[vdW-DF3-opt1] AuCu2Li (I-4m2), +2.4% biaxial strain in the (110) plane: average volume per atom = 13.4 Å^3/atom
[rVV10] C4HN5 (P21/c), +1.5% uniaxial strain along [100]: theoretical E_gap = 3.82 eV
[EAM (force field)] Pd₂PtNi₉ (P4/mmm, no. 123): average volume per atom = 11.8 Å^3/atom
[r2SCAN] NiAg₅In₄ (C2/m, no. 12), (001) plane strained biaxially by -1.2%: average volume per atom = 20.3 Å^3/atom
[PBEsol] Ir3Rh3Pt2Al8 (C2/m): E_f = -0.99 eV atom⁻¹
[r2SCAN] Mg₄LaAl₃ (P4/mmm, no. 123), (100) plane strained biaxially by -3%: c = 8.850 Å, density = 2.844 g/cc, ⟨d_NN⟩ = 2.772 Å, shortest Al–neighbor distance in the first coordination shell = 2.446 Å, largest Al–ligand distance in the first coordination shell = 2.803 Å, out-of-plane strain normal to (100) = 1.980 %
[PBEsol] InAlS₂ (I-42d, no. 122): E_f = -0.73 eV atom⁻¹
[HSE06] BN (P-6m2, no. 187), +3% [1-100] uniaxial strain, lateral dimensions fixed: theoretical min. direct gap = 5.696 eV; vs expt.: BN (hexagonal layered, P63/mmc): smallest direct gap = 6.36 eV (film, 300 K, photocurrent excitation spectroscopy)